Simulation summary

B4AsP3 (P-43m)
functional: r2SCAN
hole mass (harmonic mean over directions): 0.260 m_e
highest zone-centre vibration of the computed cell: 796.4 cm⁻¹
energy of mixing from BP and BAs in the F-43m structure: 12.44 meV/atom

orthorhombic TiRu5 (Cmmm, no. 65)
functional: r2SCAN
density: 10.95 g/cm³
mean distance to the nearest neighbour: 2.613 Å
lattice constant a: 3.785 Å
lattice constant b: 11.77 Å
lattice constant c: 3.768 Å
mean distance from the Ru site to its 12 nearest neighbours: 2.698 Å

D019 WCo3
functional: LDA
magnetic moment: 0.1 μB per atom

orthorhombic disilver sulfide (Cmcm, no. 63)
functional: PBEsol
volume: 19 Å³ per atom
observed: Ag2S (P21/c): volume = 18.95 Å³/atom (diffraction)

rhombohedral Eu2GaAl (R3m, no. 160)
functional: r²SCAN+D3(BJ)
remark: doubtful: it relaxed to a cell whose proportions differ from the given one's by over 8%
bulk modulus: 28 GPa

rhombohedral LuInB2O6 (R-3, no. 148)
functional: PBEsol
electron effective mass: 0.55 electron masses

orthorhombic YLaCu (Cmcm, no. 63)
functional: MACE-MPA-0 (machine-learned potential)
remark: doubtful: it relaxed to a cell whose proportions differ from the given one's by over 8%; without LO-TO splitting
highest zone-center phonon: 132 cm⁻¹

orthorhombic Y2AgGe (Amm2, no. 38)
functional: r2SCAN
density: 6.156 g/cm³
mean distance to the nearest neighbour: 2.914 Å
lattice constant a: 4.290 Å
lattice constant b: 4.109 Å
lattice constant c: 10.97 Å
mean distance from the Ge site to its 9 nearest neighbours: 3.014 Å